DFT results

compound  space group  case  theory  remark  result  experiment
Sr4Zr3O10  I4/mmm  -  SevenNet-l3i5+D3(BJ) (machine-learned potential)  without LO-TO splitting  highest optical phonon frequency at Γ 747 cm^-1  -
Zn3Ni2Ta  P4/mmm, No. 123  -  hybrid DFT (HSE06)  doubtful: it includes the strain energy of another functional's geometry  formation energy per atom -0.14 eV atom⁻¹  -
ZrCaSeO6  P312, No. 149  -  hybrid DFT (HSE06)  doubtful  hole eff. mass (directional harmonic avg.) 5.565 m_0  -
Ni7PdPt4  P-1, No. 2  -  BEEF-vdW  -  net magnetization 0.55 μ_B/atom  -
In3Co4Ge  P4/mmm, No. 123  at 10 GPa  DFT-PBEsol  doubtful  DOS near EF (about ±0.2 eV) 0.591 states/eV per atom; largest atomic spin magnetic moment 0.343 Bohr magnetons  -
Ba2SeH2  I4/mmm  -  WC  doubtful: it includes the strain energy of another functional's geometry  formation energy per atom -1.11 eV atom⁻¹  -
Cd2Li2TlRbTe4  C222, No. 21  -  DFT (r2SCAN)  -  formation energy per atom -0.86 eV atom⁻¹  -
Hf2SC MAX phase  P6_3/mmc, No. 194  -  DFT (r2SCAN)  -  theoretical band gap 0.00 eV  -
In5Ga2AlN8  P3m1  -  hybrid DFT (HSE06)  -  theoretical band gap 1.28 eV  -
CdPb3Se4  Amm2, No. 38  at 3 GPa  evGW0@PBEsol  doubtful  absorption index k at 589 nm 1.626  -
GaNiRuLi  F-43m, No. 216  -  DFT (r2SCAN)  -  formation energy per atom -0.15 eV atom⁻¹  -
CsGeO6Br  P312  -  DFT (LDA)  doubtful  hole eff. mass (directional harmonic avg.) 6.138 m_0  -
Nb2Pd3Ag  P4mm  on the lattice of Hf2Pd3Ag  hybrid DFT (HSE06)  -  DOS near EF (about ±0.2 eV) 0.371 states/eV per atom  -
Cr4Ga  I4/m  -  DFT-PBEsol  -  cell volume per atom 11.9 Å³ per atom  -
Fe3Ge2  R-3m, No. 166  spins 120° order  hybrid DFT (HSE06)  doubtful  energy relative to the FM-initialized state 436.0 meV per Fe atom  -
V2Cu6S4TeSe3  Cm, No. 8  +1% biaxial strain in the (001) plane  r2SCAN0  -  theoretical smallest valence-to-conduction band gap at the same k-point 2.637 eV  -
Ga2Co4TaMg  P4/mmm, No. 123  -  DFT (r2SCAN)  -  DOS near EF (about ±0.2 eV) 0.487 states/eV per atom; electron spin polarization in an energy window around EF 46.89 %; largest atomic spin magnetic moment 0.550 Bohr magnetons  -
PtTe2  P-3m1, No. 164  -2% biaxial strain in the (0001) plane  DFT (LDA)  doubtful: it relaxed to a cell whose proportions differ from the given one's by over 8%  cell volume per atom 23.5 Å³ per atom  unstrained PtTe2 (P-3m1): volume = 24.43 Å³/atom (diffraction)
NbRbCs2OF5  I4mm, No. 107  +1% biaxial strain in the (100) plane  DFT (LDA)  -  DOS near EF (about ±0.2 eV) 0.538 states/eV per atom; E(ε) − E(0) 0.773 meV/atom; average of the two in-plane principal stresses (tension taken as positive) 0.607 GPa  -
SnAuAg2  P3m1, No. 156  -  DFT (LDA)  -  DOS near EF (about ±0.2 eV) 0.313 states/eV per atom  -
Al2NiSc  Cmcm, No. 63  +2.4% uniaxial strain along [100]  PET-OMAD-S (machine-learned potential)  -  E(ε) − E(0) 2.616 meV/atom; uniaxial stress (tension positive) 2.509 GPa  -
Ga4Sb3PS4  Cm, No. 8  -  DFT (r2SCAN)  -  conduction-band effective mass 0.37 m_0  -
Ga4CoZnSc2  Amm2, No. 38  -  MACE-MPA-0 (machine-learned potential)  -  B0 94 GPa  -
AlCr2V3  P4/mmm, No. 123  -  PET-OMat-S (machine-learned potential)  without LO-TO splitting  highest optical phonon frequency at Γ 344 cm^-1  -